Computed values

1. Rb3TaSe2Po2 in Fmm2: PBEsol average volume per atom 40 A^3/atom
2. V<sub>2</sub>B in I4/mcm: optB88-vdW ΔE<sub>f</sub> -0.5 eV/atom
3. ordered Zn<sub>0.25</sub>Cd<sub>0.75</sub>S<sub>0.25</sub>Se<sub>0.25</sub>Te<sub>0.5</sub> in Cm: revPBE0 bulk modulus 46 GPa
4. Zn5TeSe4 in Immm: PBEsol+D3(BJ) electronic DOS in a window of about ±0.2 eV centered on the Fermi energy 0.255 states/eV per atom
5. Li3As in Pm-3n, on the lattice of Li3P: PBEsol (remark: without LO-TO splitting) maximum zone-center phonon frequency (no LO-TO splitting) 598 cm^-1
6. Al<sub>2</sub>B<sub>3</sub>P<sub>4</sub>As in R3m: PET-MAD-S 1.6 (machine-learned potential) bulk modulus 109 GPa
7. Rb<sub>4</sub>I<sub>3</sub>BrF<sub>4</sub> in Amm2, +1.5% uniaxial deformation along [001]: PBEsol average volume per atom 29 A^3/atom
8. IrRbSe<sub>2</sub> in R3m: r2SCAN calculated lowest direct band-gap energy E<sub>dir</sub> 1.386 eV
9. VTl<sub>2</sub>F<sub>6</sub> in Fm-3m, +0.8% uniaxial deformation along [111]: PBEsol net magnetization 0.1 Bohr magnetons per atom
10. Li2ZnIn2Se4S in Cm: r2SCAN+D3(BJ) direction-averaged optical dielectric constant 5.529, orientationally averaged refractive index in the long-wavelength limit 2.351
11. GaPt<sub>2</sub>Mg in P4/mmm: r2SCAN ρ<sub>0</sub> × λ (∥ c) 6.955 10⁻¹⁶ Ω m²
12. CsNO<sub>3</sub> (cesium nitrate) in R32: SevenNet-0 (machine-learned potential) average volume per atom 24 A^3/atom [experiment: CsNO3 (P31): volume = 17.70 Å³/atom (diffraction)]